{"formula": "PbTi3O7", "sg": "I-4m2", "xc": "r²SCANh", "atomic volume [A^3/atom]": 11.5}
{"formula": "Tl4RaSe7", "sg": "Pc", "xc": "r²SCAN+rVV10", "incompressibility [GPa]": 24}
{"formula": "tetragonal perovskite TiPbO3", "xc": "HSE06", "assured hole DOS mass mdh calculated with the HSE06 hybrid functional [mₑ]": 0.94}
{"formula": "NF3", "sg": "R3m", "xc": "BSE on r²SCAN", "linear dichroism at the F 1s absorption edge [Mb]": 2.95, "BSE core-exciton binding energy of the first F K-edge peak [eV]": 8.6}
{"formula": "tantalum lead carbide (Ta2PbC)", "sg": "P63/mmc", "xc": "r2SCAN", "mass per unit volume [g cm⁻³]": 14.64, "formation energy ΔEcp relative to the most competing phases [meV atom⁻¹]": 299, "E_coh per atom [eV/atom]": 6.81, "density of states at the Fermi energy [per eV per atom]": 0.33}
{"formula": "ordered In0.5Ga0.5HfNCl", "sg": "P-3", "case": "wavelength: 633, thickness: 10", "xc": "r²SCAN+rVV10, for the best-conducting or the mean polarisation", "lowest plasmon energy for the electric field along the most conductive direction or averaged over directions [eV]": 3.34}
{"formula": "CaF2-type CoSi2 (111)", "case": "no spin", "expt.": "CoSi2 (Fm-3m): work function = 4.4 eV", "xc": "r2SCAN", "work function [eV]": 5.24}
{"formula": "ScNb3Se6", "sg": "P6322", "xc": "r²SCAN+rVV10", "shear modulus μ [GPa]": 56, "elastic modulus [GPa]": 136}
{"formula": "Dy-Ni-Sn compound Dy2Ni2Sn", "sg": "P4/mbm", "xc": "r2SCAN", "incompressibility [GPa]": 95}
{"formula": "yttrium ruthenium antimonide (YRu2Sb)", "sg": "Fm-3m", "case": "temperature: 300", "xc": "Boltzmann equation in PET-MAD, on a structure that the potential relaxed and DFT didn't", "average fractional linewidth Γ/ω at T = 300 K from the phonon BTE with an ML potential [%]": 0.49, "ratio of coherences' conductivity κC to total lattice thermal conductivity at 300 K (Boltzmann equation, machine-learned force field) [%]": 0.94, "four-phonon scattering rate normalized to the total rate for heat-carrying phonons at 300 K (BTE with MLP force constants) [%]": 12.9, "phonon mean-free-path at a normalised accumulated thermal conductivity of 0.5 at 300 K (Peierls–Boltzmann equation, ML interatomic potential) [nm]": 21.9}
{"formula": "BaLa2TiO6", "sg": "Pc", "xc": "r2SCAN", "formation enthalpy [eV/atom]": -3.46}
{"formula": "Y-Mg-Zr compound YMg3Zr4", "sg": "P4mm", "xc": "r2SCAN", "atomic volume [A^3/atom]": 24.1}
{"formula": "Ta3Ru", "sg": "Fm-3m", "case": "(211) surface", "xc": "r2SCAN", "specific surface energy [J m-2]": 3.05}
{"formula": "hexagonal perovskite Nb4Ba5O15", "case": "gap: HSE06, wavelength: 193, period: 100, width: 30, height: 150", "xc": "an index that was given by hand", "remark": "with an index that was given by hand", "polarization extinction ratio (PER) of the wire grid at 193 nm [dB]": 54.2, "transmittance of the wire-grid polariser at a wavelength of 193 nm [%]": 28, "n_film(193 nm)": 2.19, "extinction coefficient k of the film at 193 nm": 1.17}
{"formula": "Ba2AuBi", "sg": "Fm-3m", "case": "temperature: 300, bands: hse06, carriers: holes, doping: 19", "xc": "phonons at Γ and the response to a field (r²SCAN+rVV10)", "ε_static as supplied to AMSET": 28.4, "effective polar optical phonon energy [meV]": 12}
{"formula": "ordered Ta0.75Nb0.25Tc", "sg": "Im-3m", "case": "spin-orbit: if heavy", "xc": "the Boltzmann equation for a metal (r²SCAN, scaled by Ziman's formula, with PBEsol's spin-orbit correction)", "Ziman resistivity ρe-ph at T = 77 K (r²SCAN plus SOC correction, if any) [μΩ cm]": 0.48}
{"formula": "scandium sulfide (Sc3S4)", "sg": "I4/mmm", "xc": "r²SCAN, from the Fermi surface", "⟨ħω_p⟩ [eV]": 3.62}
{"formula": "calcium copper tantalum nitride (Ca2CuTa3N6)", "sg": "R-3m", "xc": "r²SCAN+rVV10", "calculated band gap [eV]": 0.00}
{"formula": "Ru6Ti6AsP5", "sg": "P-62m", "xc": "r²SCAN+rVV10", "formation enthalpy [eV/atom]": -1.05}
{"formula": "calcite-type AlBO3", "sg": "R-3c", "xc": "MPB, on r²SCAN with the gap of HSE06", "min. wavelength for anomalous dispersion (negative β2) in a waveguide [nm]": 485}
{"formula": "lithium bismuth sulfide (LiBiS2)", "sg": "Cmcm", "xc": "HSEsol", "atomic volume [A^3/atom]": 22.4}
{"formula": "Li-Zn compound Li3Zn", "sg": "Pm-3m", "xc": "r2SCAN", "mass per unit volume [g cm⁻³]": 2.16, "E_coh per atom [eV/atom]": 1.61, "density of states at the Fermi energy [per eV per atom]": 0.392}
{"formula": "platinum silicide (Pt3Si4)", "sg": "Pnma", "xc": "r2SCAN", "formation enthalpy [eV/atom]": -0.48}
{"formula": "iridium oxide (IrO2)", "sg": "P42/mnm", "expt.": "resistivity = 49 μΩ cm (rutile, 300 K)", "xc": "the Boltzmann equation for a metal (on r²SCAN's electron-phonon coupling, with PBEsol's spin-orbit correction)", "electron mean free path λ at 300 K (r2SCAN, with any SOC correction) [nm]": 11.8, "ρph(300 K) [μΩ cm]": 13.25, "r2SCAN resistivity of a square wire of width 8 nm at 300 K, including any spin-orbit correction [μΩ cm]": 24.2, "τ_Drude (300 K, r2SCAN, SOC-corrected where applicable) [fs]": 33.6, "ρ_max/ρ_min over directions (r2SCAN, SOC-corrected where applicable)": 1.63, "lowest principal value of ρe-ph at 300 K from r2SCAN with any correction for spin-orbit interaction [μΩ cm]": 11.53}
{"formula": "V-Mn-Fe compound VMnFe6", "sg": "P4/mmm", "xc": "r2SCAN", "mass per unit volume [g cm⁻³]": 7.54, "formation energy ΔEcp relative to the most competing phases [meV atom⁻¹]": 70, "E_coh per atom [eV/atom]": 4.49, "density of states at the Fermi energy [per eV per atom]": 0.68}
{"formula": "potassium vanadium oxide (KVO3)", "sg": "Pbcm", "expt.": "volume = 15.87 Å³/atom (diffraction)", "xc": "r²SCAN+rVV10", "atomic volume [A^3/atom]": 15.2}
{"formula": "cubic MoSrO3", "xc": "r2SCAN", "optical transmission window width above the lowest-energy plasmon [eV]": 1.42, "CIE 1976 a,b chroma": 54, "CIE L*": 81, "a*": -10, "b* (yellowness/blueness)": 53, "smallest principal plasma frequency ħω_p [eV]": 2.03}
{"formula": "Sc2Se3O9", "sg": "P63/m", "xc": "r2SCAN", "shear modulus μ [GPa]": 13, "elastic modulus [GPa]": 31}
{"formula": "scandium indium oxide (Sc3InO6)", "sg": "Ia-3", "case": "(111) slab", "xc": "r2SCAN", "specific surface energy [J m-2]": 1.09}
{"formula": "anti-bixbyite Mg3N2", "xc": "r2SCAN", "calculated Kane energy EP of the lowest direct interband transition [eV]": 8.80}
{"formula": "Bi2Mo3Te3", "sg": "C2/m", "xc": "r²SCAN+rVV10", "mass per unit volume [g cm⁻³]": 7.86, "formation energy ΔEcp relative to the most competing phases [meV atom⁻¹]": 21, "E_coh per atom [eV/atom]": 4.00}
{"formula": "Os-Ti-Al compound Os2TiAl", "sg": "Fm-3m", "case": "(221) slab", "xc": "PBEsol", "work function [eV]": 4.51}